Simulation summary

W3HfS4Se4 [P-6m2] by PBE+D3(BJ) => enthalpy of formation -0.8 eV/atom
Au5Cu3Sn8 intermetallic [P2/m] by SCAN (remark: doubtful: it includes the strain energy of another functional's geometry) => enthalpy of formation -0.2 eV/atom
scandium ruthenium germanide (ScRuGe) [P-62m] by vdW-DF-C09 => enthalpy of formation -0.8 eV/atom
CuGaS2 (copper gallium disulfide) [P63/mmc] by MS2 => enthalpy of formation -0.4 eV/atom
ordered ScIn0.5Ga0.5O3 [R3] by GGA-PBE => enthalpy of formation -2.5 eV/atom
Bi2PbTiO6 [Pmm2] by MACE-MPA-0 (machine-learned potential) => enthalpy of formation -1.8 eV/atom
calcium lithium germanide (Ca2LiGe) [F-43m] by r²SCAN => enthalpy of formation -0.2 eV/atom
La2MnCoPb2 intermetallic [P-4m2] by LDA (remark: doubtful: it includes the strain energy of another functional's geometry) => enthalpy of formation -0.1 eV/atom
ordered Ga0.8Al0.2P0.4Sb0.6 [R3m] by PET-OMat-S (machine-learned potential) => enthalpy of formation -0.2 eV/atom
cadmium mercury fluoride (Cd2HgF6) [C2/c] by GGA-PBEsol => enthalpy of formation -1.9 eV/atom
PbMg2SeTe2 [Imm2] by LDA (remark: doubtful: it includes the strain energy of another functional's geometry) => enthalpy of formation -0.6 eV/atom
cadmium tin sulfide (CdSnS2) [P4mm] by rev-vdW-DF2 => enthalpy of formation -0.4 eV/atom
ε-indium(II) selenide by MACE-MPA-0+D3(BJ) (machine-learned potential) => enthalpy of formation -0.5 eV/atom [observed: InSe (R3m): formation enthalpy -118 kJ/mol (powder, 298 K, standard enthalpy from Barin's thermochemical tables)]
TaNb5C2N4 [C2/m] by PET-OMAD-S (machine-learned potential) => enthalpy of formation -1.0 eV/atom
TaWCrC [P3m1] by rSCAN (remark: doubtful: it includes the strain energy of another functional's geometry) => enthalpy of formation 0.1 eV/atom
MgYAuSn intermetallic [F-43m] by PET-OMat-S (machine-learned potential) => enthalpy of formation -0.6 eV/atom